First-principles data

Heusler Cu₂ZrAl in No. 225 was studied in DFT-r2SCAN, where its magnetic moment per atom equals 0.0 Bohr magnetons per atom. Within DD-r2SCANH with spin-orbit coupling, ZnZrO3 in R3c is found to have a computed VBM–CBM gap of 6.4 eV. Within DFT-PBE, Al2 Ba1 Rh2 in No. 139 is found to have a magnetic moment per atom of 0.0 Bohr magnetons per atom. Within r2SCAN+rVV10, Br4 Rb2 Te1 in No. 123 is found to have an E_f of -1.3 eV atom⁻¹. When F6 Na1 P1 (Fm-3m) is measured, the volume is 13.79 Å³/atom (diffraction). Within DFT-r2SCAN, F6 Na1 P1 in No. 149 is found to have a V/N of 12 Å^3/atom. Ag1 Pt1 Sc2 in No. 225 (wavelength: 633, thickness: 10) was studied in DFT-PBEsol, where its minimum principal-axis plasma energy ħω_p,min equals 5.17 eV, its E_p,mid/E_p,max of the three principal plasma energies equals 1, its spectral reflectance at 633 nm equals 44 %, its quasi-static Q_LSPR (−ε_1/ε_2) at 633 nm equals 0.30, its lightness L* equals 65 and its colour coordinate a* equals 11. Au3 Rb1 Se2 in No. 164 was studied in r2SCAN+rVV10, where its CBM effective mass equals 0.38 m0. YRe2AlC in Cmcm was studied in DFT-r2SCAN, where its magnetic moment per atom equals 0.0 Bohr magnetons per atom. Au2 P2 Sb1 in No. 12 was studied in DFT-r2SCAN, where its magnetic moment per atom equals 0.0 Bohr magnetons per atom. Ce1 La2 O4 Se1 in No. 123 (temperature: 300) was studied in Boltzmann equation in PBEsol, where its average lattice thermal conductivity at 300 K from the Boltzmann transport equation (PBEsol) equals 7.01 W/mK. Na1 O3 Ta1 in No. 161 was studied in r2SCAN+rVV10, where its magnetic moment per atom equals 0.0 Bohr magnetons per atom. Ba2 Hf1 S4 in No. 139 was studied in DFT-r2SCAN, where its V/N equals 28 Å^3/atom.